Calculated properties

Ta8Os (I4/mmm) by r²SCAN+rVV10 → density 17.44 g/cm³, energy above competing phases 8 meV/atom, cohesive energy 8.53 eV/atom, states at Fermi level 0.88 per eV per atom
Zn2TeSe (R3m) by G0W0 with spin-orbit coupling → calculated band gap 1.63 eV; vs measured: ZnSe0.5Te0.5 (alloy, F-43m): band gap = 2.3 eV
Hg2Cd (I4/mmm, No. 139) by r2SCAN meta-GGA → lowest optical vibration at Γ 47 cm⁻¹, highest vibration at Γ, without the longitudinal shift 131 cm⁻¹
hexagonal tungsten carbide (P-6m2, No. 187) by r2SCAN meta-GGA → density 15.62 g/cm³, energy above competing phases -172 meV/atom, cohesive energy 7.97 eV/atom, states at Fermi level 0.14 per eV per atom; vs measured: density = 15.8 g/cm³ (hexagonal, X-ray density), cohesive energy = 8.31 eV per atom (hexagonal, atomization energy from thermochemical data at 298 K)
CaHgSi2P4 (I-4) by r²SCANh → calculated least direct gap 1.25 eV, calculated band gap with spin-orbit coupling 1.26 eV, density 3.96 g/cm³, energy above competing phases 88 meV/atom
Dy2Hg3 (P2_1/m, No. 11) by r2SCAN meta-GGA → logarithmic mean energy of the phonons that couple in r2SCAN 5.8 meV, London penetration depth without defects in r2SCAN 95 nm, coherence length without defects in r2SCAN 1396 nm, product of λ and the phonons' mean square energy in r2SCAN 28 meV²
Cu2CoSiO5 (C2/m, No. 12) by r²SCAN+U → energy of formation -1.67 eV/atom
Ti2Ge (P6_3/mmc, No. 194) by r²SCAN+rVV10 → mean linear thermal expansion at 300 K in the full quasi-harmonic approximation by r2SCAN 9.9 10⁻⁶/K, share of the positive part of the expansion at 300 K that modes with a negative Grüneisen parameter cancel, by r2SCAN 0.00 %, product of Young's modulus and the square of r2SCAN's mean linear expansion at 300 K with dispersion forces 19.1 J/(m³ K²)
B20 rhodium silicide, (210) slab by r2SCAN meta-GGA → work function 4.91 eV
WTc2Si (Fm-3m, No. 225) by r2SCAN meta-GGA → shear modulus 124 GPa, Young's modulus 329 GPa
orthorhombic zinc monoarsenide by Boltzmann equation in the hybrid HSE06 → share of the lattice thermal conductivity that is tunnelling between modes at 300 K by the Boltzmann equation in HSE06 6.43 %, ratio of the best direction's lattice thermal conductivity to the worst's at 300 K by the Boltzmann equation in HSE06 1.21, lattice thermal conductivity in its worst direction at 300 K by the Boltzmann equation in HSE06 2.86 W/(m K), mean width of the phonons, as a share of their frequency, at 300 K by the Boltzmann equation in HSE06 3.60 %, mean lattice thermal conductivity in HSE06 at 300 K 3.2 W/(m K); vs measured: thermal conductivity = 2 W/(m K) (295 K, total conductivity measured at 2-400 K)
Zr6ZnO (P-1, No. 2) by Meep, on r²SCAN → contrast of the mask's dense lines 93.5 %, mask's difference in best focus between two pitches 11.8 nm
Y3Zr2N4 (C2/m, No. 12), (001) slab by r2SCAN meta-GGA → work function 3.61 eV
rhombohedral bismuth(III) selenide (R-3m, No. 166) by r²SCAN+D4 → shear modulus 19 GPa, Young's modulus 47 GPa; vs measured: Bi2Se3 (R-3m): Young's modulus = 58.6 GPa (film, polycrystalline, (00l)-textured, nanoindentation)
NaZn2GaSe4 (I-42m, No. 121), (101) slab by r2SCAN meta-GGA → surface energy 0.35 J/m2
La3Au2N (Cmcm) by DFT (PBEsol) → density 9.08 g/cm³, energy above competing phases 35 meV/atom, states at Fermi level 0.61 per eV per atom
Ga2Ge2S5 (Pna2_1, No. 33) by r2SCAN meta-GGA → density 3.59 g/cm³, energy above competing phases 23 meV/atom, cohesive energy 3.70 eV/atom
TaNb12Al3 (Pmmm, No. 47), (103) slab by r2SCAN meta-GGA → surface energy 2.43 J/m2
bismuth ruthenate (Fd-3m, No. 227) by r2SCAN meta-GGA → largest atomic moment 0.97 μB, magnetisation 0.00 T, size of the spin polarisation at Fermi level 0.00 %, lead of parallel spins over the best other order -78 meV per magnetic atom
Hg2Ge2AsP3 (C2) by BSE on r²SCAN → linear dichroism of the P K edge 0.13 Mb, depth of the P K edge's first peak under the conduction band by the Bethe-Salpeter equation -1.2 eV
BaCdSbF (P4/nmm) by r²SCAN+rVV10 → density 6.36 g/cm³, energy above competing phases -37 meV/atom, cohesive energy 3.86 eV/atom
CaCoF6 (R-3, No. 148) by r²SCAN+U → bulk modulus 23 GPa
CuBeGaSe3 (Cc, No. 9) by DD-RSH-CAM with spin-orbit coupling → calculated band gap 2.32 eV
Dy3GaS6 (Cmc21) by fully quasi-harmonic phonons in HSE06 (with r²SCAN's k-mesh correction) → mean linear thermal expansion at 300 K in the full quasi-harmonic approximation by HSE06 11.0 10⁻⁶/K
LiPd2Ag3 (Cmmm) by r²SCAN+rVV10 → shear modulus 38 GPa, Young's modulus 102 GPa
Ti2CdN (P63/mmc) by r2SCAN meta-GGA → net moment 0.00 μB/atom
hexagonal lanthana by r2SCAN meta-GGA → volume 16.4 Å³/atom; vs measured: La2O3 (Ia-3): volume = 18.62 Å³/atom (diffraction)
La3MnFeS7 (P63), (10-10) surface by r2SCAN meta-GGA → surface energy 0.77 J/m2
NaAlP2S6 (Fdd2, No. 43) by r2SCAN meta-GGA → density 2.14 g/cm³, energy above competing phases -34 meV/atom, cohesive energy 3.69 eV/atom
Bi3AsTe6 (R3m, No. 160) by Boltzmann equation in r²SCAN+rVV10 (remark: relaxed again to a volume 8% larger than its try's) → mean width of the phonons, as a share of their frequency, at 300 K by the Boltzmann equation in r2SCAN 24.11 %
Ca3MnO4 (C2/m), (101) surface by r²SCAN+U → surface energy 0.76 J/m2
ZnAlON (Pmc21) by Boltzmann equation in the hybrid HSE06 → share of the lattice thermal conductivity that is tunnelling between modes at 300 K by the Boltzmann equation in HSE06 0.62 %, ratio of the best direction's lattice thermal conductivity to the worst's at 300 K by the Boltzmann equation in HSE06 1.30, lattice thermal conductivity in its worst direction at 300 K by the Boltzmann equation in HSE06 23.12 W/(m K), mean width of the phonons, as a share of their frequency, at 300 K by the Boltzmann equation in HSE06 1.04 %, mean lattice thermal conductivity in HSE06 at 300 K 26.63 W/(m K)